Sr5Si3 (I4/mcm): calculated and measured properties

Formation energy
- calculated, PBE: -0.399 eV/atom
- calculated, r2SCAN: -0.482 eV/atom
- calculated, PET-OMat-S (machine-learned potential): -0.397 eV/atom
- calculated, PBEsol: -0.427 eV/atom
- calculated, MACE-MPA-0 (machine-learned potential): -0.401 eV/atom
- lab: -350 kJ/mol, or -0.454 eV/atom (formation enthalpy, powder, 298 K, Knudsen effusion mass spectrometry and weight loss)

Volume
- calculated, PBEsol: 31.05 Å³/atom
- calculated, r2SCAN: 32.31 Å³/atom
- calculated, PET-OMat-S (machine-learned potential): 32.53 Å³/atom
- calculated, MACE-MPA-0 (machine-learned potential): 32.07 Å³/atom
- calculated, PBE: 32.32 Å³/atom
- lab: 32.17 Å³/atom (298 K, diffraction)

Lattice constant a
- calculated, PBEsol: 7.97 Å
- calculated, PBE: 8.069 Å
- lab: 8.089 Å (298 K, diffraction)